Computed values

[r2SCAN+rVV10] NaMgAs [P4/nmm], -1.5% biaxial strain in the (001) plane: theoretical smallest direct gap = 1.762 eV
[PBEsol] Bi₄S₃Se₃, 2D sheet: ionization potential = 6.17 eV
[rev-vdW-DF2] YGe2SbTe5 [P3m1]: volume = 30.3 Å³ per atom
[PET-OMat-S (machine-learned potential)] NbFe6Ge6 [P6/mmm], +1.5% shear strain between [1-100] and [0001]: energy relative to the unstrained cell = 0.681 meV/atom, shear stress = 1.058 GPa
[PBEsol] AlInAsSb [#160]: density = 4.931 g/cm³, mean distance to the nearest neighbour = 2.609 Å, lattice constant a = 4.304 Å, lattice constant c = 21.32 Å, mean distance from the In site to its 4 nearest neighbours = 2.711 Å
[PBEsol] Al₅BN₃P₃ [#8]: density = 2.809 g/cm³, mean distance to the nearest neighbour = 1.948 Å, lattice constant a = 12.45 Å, lattice constant b = 3.369 Å, lattice constant c = 8.244 Å, β of the conventional cell = 106.4 °
[r²SCAN] Cu₂PbS₂ [#139]: bulk modulus = 79 GPa
[PBE] ZrNiSi2 [Pmn21], +3% uniaxial strain along [001]: theoretical band gap = 0.00 eV
[PBEsol] ZrHf₃O₈ [#111], ε_[001] = -2%, uniaxial: volume = 10.8 Å³ per atom
[PBE] MgTa₃ [#223]: density of states within about 0.2 eV of the Fermi level = 1.371 states/eV per atom
[PBEsol] Zn₅MgO₆ [#146]: theoretical smallest direct gap = 1.089 eV
[PBE] GaInSbAs [#160]: energy of formation = -0.21 eV per atom
[PBE+SOC] Sn₂GeC [#25]: density of states within about 0.2 eV of the Fermi level = 0.299 states/eV per atom, mean Fermi velocity = 7.354 10⁵ m/s
[PET-OMAD-S (machine-learned potential)] Sc₂Ge₂Te₅ [#156], P3m1 ordering, 36% unlike pairs (remark: doubtful: it includes the strain energy of another functional's geometry): energy of formation = -0.67 eV per atom
[PET-OMAD-S (machine-learned potential)] LaYSc2O6 [Cm], +1.5% uniaxial strain along [100]: volume = 13.2 Å³ per atom
[PET-OMat-S (machine-learned potential)] SnSi₃ [#160], lattice parameters set to GeSi₃ values (remark: without LO-TO splitting): top optical phonon = 519 cm⁻¹
[PBE] AlGaIn₂N₄ [#156]: hole mass (harmonic mean over directions) = 0.242 m_e
[LDA] SnSrS₃ [#62], ε_[100] = +4.5%, uniaxial: theoretical band gap = 0.81 eV
[GFN1-xTB (tight binding)] In₄As₃P [#215]: volume = 27.7 Å³ per atom
[MACE-MPA-0 (machine-learned potential)] Sn₈AgCo [#21]: lowest optical phonon at the zone centre (negative if imaginary) = 36.57 cm⁻¹
[r²SCAN] Pt₃PdSiGe₃ [#6], under biaxial strain of -1.5% in the (001) plane: volume = 15.8 Å³ per atom
[MACE-MPA-0 (machine-learned potential)] tetragonal ZrO₂: elastic constant C11 = 310.0 GPa, elastic constant C12 = 219.0 GPa, elastic constant C13 = 64.01 GPa, elastic constant C33 = 276.1 GPa, elastic constant C44 = -3.78 GPa
[PET-OMat-S (machine-learned potential)] GaAlBi2 [R3m], on the lattice of GaAlSb2: shear modulus (Hill average) = 19.50 GPa, Young's modulus (Hill average) = 52.83 GPa, elastic constant C11 = 92.91 GPa, elastic constant C12 = 47.40 GPa, elastic constant C13 = 41.66 GPa, elastic constant C33 = 98.02 GPa
[PBE] h-ScN [#194]: shear modulus (Hill average) = 70.12 GPa, Young's modulus (Hill average) = 183.7 GPa, Poisson's ratio (Hill average) = 0.310, longitudinal speed of sound in a polycrystal = 8.387 km/s, transverse speed of sound in a polycrystal = 4.400 km/s
[RPBE] YKS₂ [#166], external pressure of 2 GPa: volume = 26.1 Å³ per atom [experiment: YKS2 (R-3m) at ambient pressure: volume 25.54 Å³/atom (293 K, diffraction)]
[r²SCAN] MgCu2-type Rh₂Ba: Poisson's ratio (Hill average) = 0.362, longitudinal speed of sound in a polycrystal = 3.981 km/s, transverse speed of sound in a polycrystal = 1.850 km/s, elastic Debye temperature = 225.9 K [experiment: Debye temperature 178 K (calorimetric, T³ term of the low-temperature heat capacity)]
[r²SCAN] 4H-GeC [#186], initial space group P63mc: theoretical band gap = 2.43 eV
[GW (G0W0@PBE)] GaScCu₂O₄ [#164]: theoretical smallest direct gap = 2.589 eV
[PBE] Zr₂HfBa₃O₉ [#65], under biaxial strain of -0.5% in the (001) plane: volume = 15.0 Å³ per atom
[Stillinger-Weber (force field)] Cd3Hg3S5Se [P3m1], -1% biaxial strain in the (0001) plane: volume = 25.1 Å³ per atom
[PBEsol] zinc-blende SnC [F-43m] (remark: without LO-TO splitting): top optical phonon = 554 cm⁻¹
[LDA] Si2N2O [Cmc21], -1.2% uniaxial strain along [100]: static permittivity = 6.2 [experiment: unstrained Si2N2O (Cmc21): static permittivity 6.17 (dielectric measurement at 1 MHz)]